Simulation summary

Calculations on Sn7Ge7Si2 (P3m1) (-2% biaxial strain in the (10-10) plane) with r²SCAN yield a c lattice constant of 27.45 Å, a ρ of 5.407 g/cc, an average nearest-neighbor distance of 2.522 Å, a shortest Si nearest-neighbour distance of 2.365 Å, a largest Si–ligand distance in the first coordination shell of 2.602 Å and a strain along the (10-10) plane normal of 1.125 %.
Calculations on Li2AgCl (#63) with GAM yield an average volume per atom of 19.7 Å³/atom.
With GGA-PBEsol, we obtain for CdCu8 (#139) a bulk elastic modulus of 151 GPa.
Calculations on TaVIr10 (#44) (+2.4% equibiaxial strain in (001)) with r²SCAN yield a lattice parameter a of 8.466 Å, a b of 8.972 Å, a c lattice constant of 4.691 Å, a ρ of 20.08 g/cc, an average nearest-neighbor distance of 2.712 Å and a shortest Ta nearest-neighbour distance of 2.742 Å.
Calculations on Sb2CuCS2 (P3m1) with r²SCAN yield an average volume per atom of 19.4 Å³/atom.
Calculations on Pt5Al6 (#71) with GGA-PBEsol yield an average volume per atom of 15.0 Å³/atom.
Calculations on IrMn3Ag2 (Pm) (-2% biaxial strain in the (001) plane) with GGA-PBEsol yield a theoretical electronic band gap of 0.00 eV.
Calculations on YbFCl (#129) (P = 6 GPa) with r²SCAN (remark: doubtful: two programs disagree under PBEsol; 4f levels left out) yield a theoretical smallest direct gap of 6.322 eV.
With GGA-PBEsol, we obtain for NaSr4Ta3O12 (#229) an average electron effective mass of 0.72 m0.
In the lab, MgBr2 (trigonal, P-3m1) shows a density of 3.72 g/cm³. Calculations on MgBr2 (magnesium bromide) (#225) with r²SCAN yield a ρ of 3.903 g/cc, an average nearest-neighbor distance of 2.941 Å, a lattice parameter a of 6.792 Å and a mean bond length between the Br site and its 4 nearest neighbours of 2.941 Å.
In the lab, InSe (P-6m2) shows a band gap of 1.31 eV (4 K, near-band-edge photoluminescence peak). Calculations on epsilon-indium monoselenide with evGW0@r2SCAN yield a theoretical smallest direct gap of 1.383 eV.
Calculations on Lu2W2C3 (#12) with SevenNet-l3i5 (machine-learned potential) yield an average volume per atom of 14.1 Å³/atom.
With HSE12s, we obtain for EuMg5 (#191) a bulk elastic modulus of 30 GPa.
Calculations on Rb2Sc2Bi2S (#139) with GGA-PBEsol yield a formation energy from the elements of -1.01 eV per atom.
With rVV10, we obtain for C52H46S4 (P-1) a lowest q = 0 optical phonon frequency ν_opt (minus sign if imaginary) of 34.23 cm⁻¹.
With PBEsol+SOC, we obtain for Co4PdPt3 (#187) a magnetization M of 1.09 Bohr magnetons per atom.
With TM, we obtain for RhCo2Pt2Al5 (#123) an average volume per atom of 12.9 Å³/atom.
With PBEsol+DMFT, we obtain for NbVCl6 (#225) a maximum long-time d-shell magnetic moment in the paramagnetic phase of 2.919 Bohr magnetons and a max. instantaneous d moment of 3.014 Bohr magnetons.
With GGA-PBEsol, we obtain for ordered In0.75Al0.125Ga0.125P (#38) a hole eff. mass (directional harmonic avg.) of 0.172 m0.
With MACE-MPA-0 (machine-learned potential), we obtain for TiW4 (Fmmm) a VRH shear modulus G of 109.5 GPa, an E_Hill of 289.5 GPa, a Voigt-Reuss-Hill Poisson ratio ν_VRH of 0.322, an isotropic aggregate VP of 5.075 km/s, a transverse sound velocity vt of the polycrystalline aggregate of 2.603 km/s and a ΘD (elastic) of 343.8 K.
Calculations on ordered PdCoSi0.75Ge0.25 (#6) with r²SCAN yield a mean bond length between the Pd site and its 13 nearest neighbours of 2.704 Å.
With GGA-PBEsol, we obtain for Pb4SbBr5 (#12) (same cell size and shape as Ba4SbBr5) a hole eff. mass (directional harmonic avg.) of 0.344 m0.
Calculations on 1T-SnSe2 (P-3m1) with SG4 (remark: doubtful: it includes the strain energy of another functional's geometry) yield a relative total energy (P21/c phase taken as zero) of -113.8 meV per atom.
With GGA-PBEsol, we obtain for ordered Sn1.5Si1.5C2 (#44) a formation energy from the elements of 0.88 eV per atom.